Formula & Space group & Case & Theory & Remark & Result & experiment \\
\hline
Mg$_5$OTe$_4$ & I$\bar{4}$m2 & - & r2SCAN+D3(BJ) & - & static ε$_r$ 9.2 & - \\
TiRhAl2 & P-6m2 & on the lattice of TiAgAl2 & BEEF-vdW & - & lowest zone-center optical phonon frequency (negative if imaginary) 102.1 1/cm & - \\
Au$_2$Ga$_2$SSe$_3$ & C2 & - & PET-OMat-S (machine-learned potential) & - & formation energy from the elements -0.36 eV per atom & - \\
CdMg2S2Se & R3m & at 8 GPa & HSE & - & unit-cell edge length a 3.963 Å; unit cell dimension c 29.19 Å; ρ 3.816 g/cm³; average nearest-neighbor distance 2.407 Å; shortest bond length from Mg to its first coordination sphere 2.371 Å; maximum first-shell bond length around magnesium 2.475 Å & - \\
HfTiGe$_4$ & Amm2 & biaxially strained by -2.4% in the (001) plane & HSE & - & theoretical E$_{gap}$ 0.00 eV & - \\
BaHfP2O8 & C2/m & - & r²SCAN & without LO-TO splitting & highest optical phonon frequency at Γ 1197 1/cm & - \\
FeB-type LaSi & - & - & GGA-PBEsol & - & density of electronic states g(E) within roughly 0.2 eV on either side of the Fermi level 0.882 states/eV per atom & - \\
YNi$_3$Cu$_2$ & P6/mmm & - & HSE & - & density of electronic states g(E) within roughly 0.2 eV on either side of the Fermi level 0.409 states/eV per atom & - \\
Cr$_2$IrAu$_5$ & I4/mmm & - & HSE & - & magnetic moment 1.04 μB/atom & - \\
ilmenite-type LiTaO$_3$ & - & - & HSE & - & theoretical E$_{gap}$ 6.05 eV & LiTaO3 (R3c): band gap = 4.64 eV (optical absorption edge) \\
Ag$_4$CuIn & P3m1 & - & GGA-PBEsol & - & density of electronic states g(E) within roughly 0.2 eV on either side of the Fermi level 0.268 states/eV per atom; direction-averaged Drude plasma frequency 7.309 eV; unscreened plasma energy in the basal plane 7.209 eV; bare c-axis plasma frequency ω$_p$,c 7.506 eV; direction-averaged ρλ 10.69 10⁻¹⁶ Ω m²; (ρλ)_ab 10.30 10⁻¹⁶ Ω m² & - \\
WZ GaAs & - & - & GGA-PBEsol & - & cell volume per atom 23.0 Å³ per atom & GaAs (F-43m): volume = 22.59 Å³/atom (diffraction) \\
1T-NbTe$_2$ & - & - & HSE06+D3(BJ) & - & cell volume per atom 24.0 Å³ per atom & NbTe2 (C2/m): volume = 26.20 Å³/atom (diffraction) \\
Rb2Ra2S2O & Cm & - & r²SCAN & doubtful & directionally averaged hole effective mass (harmonic mean) 1.294 m_0 & - \\
In4Co & I4/mmm & - & BEEF-vdW & - & density of electronic states g(E) within roughly 0.2 eV on either side of the Fermi level 0.719 states/eV per atom & - \\
Zn$_3$SSe$_2$ & I$\bar{4}$m2 & (001) plane strained biaxially by +2.4%, remaining dimensions unchanged & GW (G0W0 from r2SCAN) & - & theoretical E$_{gap}$ 2.58 eV & - \\